alpha-anhydrous beryllium sulfate, +1% biaxial strain in the (001) plane
functional: HSE06@PBE
theoretical band gap Eg: 8.99 eV

B1 rubidium fluoride, at 3 GPa
functional: DFT (PBEsol)
isotropic shear modulus μ (Hill approximation): 16.33 GPa
modulus of elasticity (Hill average): 43.58 GPa
second-order elastic constant C11: 93.58 GPa
second-order elastic constant C12: 18.93 GPa
second-order elastic constant C44: 8.68 GPa
lab value: RbF (Fm-3m) at ambient pressure: C11 55.25 GPa (300 K), C44 9.25 GPa (300 K); RbF (NaCl structure, Fm-3m) at ambient pressure: Young's modulus 33.35 GPa (polycrystal, 298 K, Voigt-Reuss-Hill average of single-crystal constants, from single-crystal elastic constants); RbF (rock salt, Fm-3m) at ambient pressure: shear modulus 12.84 GPa (295 K, Hill average of single-crystal constants, ultrasonic pulse), C12 12.5 GPa (single crystal)

gamma-vanadium dihydride, -1.5% biaxial strain in the (001) plane
functional: r2SCAN meta-GGA
V/N: 6.0 Å3/atom
lab value: unstrained VH2 (Fm-3m): volume 6.49 Å³/atom (diffraction)

ordered AlAs₀.₅Sb₀.₅ (P4̄m2, #115)
functional: PET-OMat-S (machine-learned potential)
isotropic shear modulus μ (Hill approximation): 32.75 GPa
modulus of elasticity (Hill average): 82.56 GPa
second-order elastic constant C11: 107.7 GPa
second-order elastic constant C12: 22.57 GPa
second-order elastic constant C13: 42.13 GPa
second-order elastic constant C33: 87.76 GPa

T2-MgAl₂C₂
functional: SCAN
harmonic average of the effective mass of holes over crystal directions: 0.597 m_e

ordered PbTe₀.₂₅Se₀.₇₅ (Pm3̄m, #221)
functional: DFT (PBEsol)
polycrystalline shear wave velocity: 1.851 km s⁻¹
Debye temperature from elastic constants: 198.0 K

Ta₂PtAl₅ (P4/mmm, #123)
functional: DFT (PBEsol)
min. optical phonon freq. at Γ (imag. as negative): 66.86 1/cm

Au2Na (Fd-3m)
functional: DFT (PBEsol)
V/N: 19.8 Å3/atom
lab value: volume 20.16 Å³/atom (diffraction)